Calculations on Al3 Co2 Ti3 in P4/mmm, no. 123 with SOGGA (remark: doubtful: it includes the strain energy of another functional's geometry) yield a heat of formation of -0.46 eV atom⁻¹.
Calculations on TaVSi2 in R-3m with DFT (PBEsol) yield a heat of formation of -0.06 eV atom⁻¹.
Calculations on CsCl-type YSb in Pm-3m with rMS-RPBEl yield a heat of formation of -0.87 eV atom⁻¹. Measurements on YSb (NaCl type, Fm-3m) find a formation enthalpy of -50 kcal/mol.
With MACE-MPA-0 (machine-learned potential), we obtain for NiSi (nickel monosilicide) in Pmmn, no. 59 (remark: doubtful: it relaxed to a cell whose proportions differ from the given one's by over 8%) a heat of formation of -0.46 eV atom⁻¹. In experiments on NiSi (Pnma), the formation enthalpy is -86.3 kJ/mol.
Calculations on Al1 B1 Ga1 P3 in Cm, no. 8 with PET-OMAD-S (machine-learned potential) yield a heat of formation of -0.34 eV atom⁻¹.
Calculations on cubic SrNbO<sub>3</sub> with MACE-MPA-0 (machine-learned potential) yield a heat of formation of -2.91 eV atom⁻¹.
With MS1, we obtain for F6 Fe1 Na1 in R-3, no. 148 a heat of formation of -2.04 eV atom⁻¹.
With AM05, we obtain for Cr1 Pb2 in P6<sub>2</sub>22, no. 180 (remark: doubtful: it includes the strain energy of another functional's geometry) a heat of formation of 0.61 eV atom⁻¹.